Computed values

| Formula | Symmetry | Case | Functional | Remark | Calculated band gap [eV] | lab value |
|---|---|---|---|---|---|---|
| Co6Zn2CdSi3 | Cmmm, No. 65 | - | DFT-r2SCAN | - | 0.00 | - |
| zinc-blende ZnS | F-43m | - | PBEsol+D3(BJ) | - | 2.20 | band gap = 3.54 eV (β, 300 K) |
| RhCuSe4 (100) surface | P2/m, No. 10 | 4.8 Å thin film | DFT-HSE06 | - | 0.00 | - |
| Sr2CaRuO6 | Fm-3m | - | HSEsol | not the ground state | 0.00 | - |
| Y3Cu2In3 (10-10) surface | P-62m, No. 189 | 19.4 Å thin film | DFT-HSE06 | - | 0.00 | - |
| ScPd5Zn4 (110) surface | P4/mmm, No. 123 | 9.0 Å thin film | HISS | - | 0.00 | - |
| Ti4FeZn (110) surface | P4/mmm, No. 123 | 4.2 Å thin film | DFT-PBEsol | - | 0.00 | - |
| BaTiNiAs2 | I-4m2 | - | DFT-PBEsol | - | 0.00 | - |
| trirutile-type MgBi2O6 (001) surface | - | 4.9 Å thin film | GW (G0W0 from r²SCAN) | - | 3.40 | bulk MgBi2O6 (trirutile, P42/mnm): band gap = 1.61 eV |
| MgZnO2 | Pmma, No. 51 | - | DFT-HSE06 | - | 4.34 | MgZnO2 (alloy, P63mc): band gap = 4.5 eV (film) |
| Mg3CdSe4 | P-43m, No. 215 | - | DD-r²SCANH | - | 3.75 | - |
| Co2NiTe6 | P-31m, No. 162 | sheet, 1-layer | DFT-HSE06 | - | 0.00 | - |